Crystal  Space group  Case  Method  Remark  Result  measured
Pt-Cu compound PtCu<sub>6</sub>  R-3m  -  DFT (PBEsol)  -  calculated band gap 0.00 eV  -
MnFePtNi9  P4mm  -  MACE-MPA-0 (machine-learned potential)  -  shear modulus (Hill average) 96.47 GPa; Young's modulus (Hill average) 249.7 GPa; elastic constant C11 284.4 GPa; elastic constant C12 161.2 GPa; elastic constant C13 159.4 GPa; elastic constant C33 290.0 GPa  -
Sn2Pt2S7Se  Cm  -  PBE+D3(BJ)  -  mean electron mass 0.45 electron masses  -
CuAu-I ordered InGaAs2  P-4m2  -  DFT-LDA  without LO-TO splitting  top optical phonon 245 cm⁻¹  -
NiSi2  Fm-3m  -  DFT (PBEsol)  -  bulk modulus 159 GPa  -
titanium tungsten aluminum carbide Ti<sub>3</sub>W<sub>3</sub>Al<sub>2</sub>C<sub>4</sub>  P3m1  -  DFT (PBEsol)  -  density of states within about 0.4 eV of the Fermi level 0.375 states/eV per atom  -
Eu2Mn12P7  P-6  -  PBE+U  -  volume 13.2 Å³ per atom  -
Ta2NbN3  Cm  -0.8% biaxial strain in the (001) plane  DFT-LDA  -  calculated band gap 0.00 eV  -
rock-salt ScP  Fm-3m  at 4 GPa  DFT (PBE)  -  volume 18.1 Å³ per atom  ScP (Fm-3m) at ambient pressure: volume = 18.74 Å³/atom (diffraction)
CdMnSe2  P-3m1  -  r2SCAN meta-GGA  not the ground state  largest spin moment on one atom 4.436 μB  -
barium titanium tantalum oxide Ba<sub>2</sub>TiTaO<sub>6</sub>  P4/mmm  -  revPBE  -  density of states within about 0.2 eV of the Fermi level 0.240 states/eV per atom  -
yttrium aluminum oxide YAlO<sub>3</sub>  Imma  -  PBEsol+D3(BJ)-ATM  -  calculated band gap 4.36 eV  -
PtCuAl2  P4mm  -  EAM (force field)  doubtful: it relaxed to a cell whose proportions differ from the given one's by over 8%  elastic constant C44 57.49 GPa; Poisson's ratio (Hill average) 0.337; longitudinal speed of sound in a polycrystal 4.453 km/s; transverse speed of sound in a polycrystal 2.207 km/s; elastic Debye temperature 302.1 K  -
tantalum niobium sulfide TaNbS<sub>5</sub>  Pmm2  -  r2SCAN meta-GGA  -  mean electron mass 1.03 electron masses  -
BiAsSTe2  -  sheet  DFT-LDA  -  calculated smallest direct gap 1.113 eV  -
cubic Sr₂FeMoO₆  -  -  DFT (PBEsol)  -  density 5.798 g/cm³; mean distance to the nearest neighbour 2.103 Å; lattice constant a 7.855 Å; mean distance from the Fe site to its 6 nearest neighbours 2.003 Å  a = 7.888 Å (double perovskite); Sr2FeMoO6 (double perovskite, P4/mmm): density = 5714 kg/m³, or 5.714 g/cm³